{"formula": "BeCN₂", "sg": "No. 36", "xc": "r2SCAN", "magnetic moment [μB per atom]": 0.00}
{"formula": "Pb₂TiTcO₆", "sg": "No. 12", "xc": "a learned potential, on a structure that the potential relaxed and DFT didn't", "equilibrium volume V0 from ML force field relaxation only (no DFT relaxation) [A^3/atom]": 12.20, "energy of formation ΔEf from a machine-learned interatomic potential at the geometry optimized with that potential rather than DFT [eV/atom]": -1.896, "energy relative to competing phases from a machine-learning potential, on a geometry optimized with the potential but not with DFT [meV/atom]": 27}
{"formula": "RbCoS2", "sg": "C2/c", "case": "kelvin: 600", "xc": "PBEsol+DMFT at 600 K", "relative spectral weight of the magnetic ions at the poorer edge of that gap [%]": 0.0}
{"formula": "CuScS2", "sg": "I-42d", "xc": "r2SCANh", "ΔEf [eV/atom]": -1.39}
{"formula": "KNd(SO₄)₂", "sg": "No. 2", "xc": "r2SCAN+rVV10", "ΔEf [eV/atom]": -2.32}
{"formula": "Gd₂MgZn", "sg": "No. 123", "xc": "PBE", "V/N [A^3/atom]": 25.8}
{"formula": "NaO2", "sg": "Immm", "measured": "NaO2 (cubic, Fm-3m): density = 2.2 g/cm³ (298 K)", "xc": "r2SCAN+rVV10", "volumetric mass density [g/cm^3]": 2.44, "E_coh [eV/atom]": 3.17, "total density of states (TDOS) at EF [per eV per atom]": 0.292}
{"formula": "Hf₃GeO₇", "sg": "No. 160", "xc": "HSE06", "V/N [A^3/atom]": 11.4}
{"formula": "NaBiMo₂O₈", "sg": "No. 82", "xc": "r2SCANh", "ΔEf [eV/atom]": -2.01}
{"formula": "MgNi₂", "sg": "No. 227", "measured": "MgNi2 (P63/mmc): volume = 13.29 Å³/atom (diffraction)", "xc": "r2SCAN", "V/N [A^3/atom]": 12.8}
{"formula": "mercuric bromoiodide", "sg": "No. 109", "xc": "r2SCAN+D4", "ΔEf [eV/atom]": -0.43}
{"formula": "Li₂SrCaN₂", "sg": "No. 115", "xc": "a learned potential, which relaxed it where DFT didn't", "MLFF-relaxed volume [A^3/atom]": 16.57, "formation energy E_f from a purely MLIP-based relaxation [eV/atom]": -0.644, "energy above hull after MLIP-only relaxation [meV/atom]": 5}
{"formula": "Zr₃I₅Cl", "sg": "No. 12", "xc": "r2SCAN+rVV10", "ΔEf [eV/atom]": -1.20}
{"formula": "Al₃V(OH)₁₂", "sg": "No. 1", "xc": "r2SCAN+rVV10", "computed band gap [eV]": 1.03}
{"formula": "K₂SnAs₂S₆", "sg": "No. 147", "xc": "DD-r2SCANH with spin-orbit coupling", "lowest direct band-to-band transition energy minus band gap in DD-r2SCANH [eV]": 0.29}
{"formula": "SrCaCuH₆", "sg": "No. 129", "xc": "PBEsol", "V/N [A^3/atom]": 10.2}
{"formula": "Co3Rh", "sg": "P63/mmc", "xc": "PBE", "V/N [A^3/atom]": 11.9}
{"formula": "B₄P₂O₁₁", "sg": "No. 8", "xc": "DD-r2SCANH", "lowest direct band-to-band transition energy minus band gap in DD-r2SCANH [eV]": 0.03}
{"formula": "LiNbN₂", "sg": "No. 43", "xc": "HSE06", "computed direct band gap [eV]": 1.62}
{"formula": "iron thiogermanate", "sg": "No. 31", "xc": "r2SCAN", "magnetic moment [μB per atom]": 0.00}
{"formula": "LiY₂Al₃", "sg": "No. 194", "xc": "r2SCAN", "volumetric mass density [g/cm^3]": 3.59, "energy above the convex hull of competing phases [meV/atom]": 12, "E_coh [eV/atom]": 3.87, "total density of states (TDOS) at EF [per eV per atom]": 0.45}
{"formula": "Ba₂TiReO₆", "sg": "No. 123", "xc": "r2SCANh", "ΔEf [eV/atom]": -2.90}
{"formula": "Cu₂CdHfSe₄", "sg": "No. 121", "xc": "r2SCAN", "magnetic moment [μB per atom]": 0.00}
{"formula": "Ba₂TaMoO₆", "sg": "No. 65", "xc": "r2SCAN", "maximum atomic magnetic moment μ_max [Bohr magnetons]": 1.30, "magnetization [T]": 0.00, "E(lowest non-FM order) − E(FM) [meV per magnetic atom]": -352}
{"formula": "Rb2PdBrF3", "sg": "Amm2", "xc": "HSE06", "computed direct band gap [eV]": 2.98}
{"formula": "YNiBi2", "sg": "P4/nmm", "xc": "r2SCAN", "shear modulus [GPa]": 16, "Young's modulus E [GPa]": 44}
{"formula": "Na₂NiO₂", "sg": "No. 139", "measured": "Na2NiO2 (Cmc21): volume = 11.84 Å³/atom (diffraction)", "xc": "r2SCAN+rVV10", "V/N [A^3/atom]": 13.6}
{"formula": "LuSCl", "sg": "No. 14", "xc": "r2SCAN", "computed band gap [eV]": 3.16}
{"formula": "CsCaAlF₆", "sg": "No. 216", "xc": "PBE", "V/N [A^3/atom]": 16.5}
{"formula": "SbSI", "sg": "Pnma", "measured": "smallest direct gap = 1.88 eV (paraelectric, along c, 298 K, E parallel to c, absorption edge), density = 5.33 g/cm³ (308 K, X-ray)", "xc": "HSE06+D3", "computed direct band gap [eV]": 2.32, "volumetric mass density [g/cm^3]": 5.59, "energy above the convex hull of competing phases [meV/atom]": -47}
{"formula": "BaFe2Si2O8", "sg": "P-3", "xc": "r2SCAN+U", "ΔEf [eV/atom]": -2.64}
{"formula": "TaIr", "sg": "No. 62", "xc": "PBE", "volumetric mass density [g/cm^3]": 18.82, "energy above the convex hull of competing phases [meV/atom]": 26, "E_coh [eV/atom]": 8.31, "total density of states (TDOS) at EF [per eV per atom]": 0.45}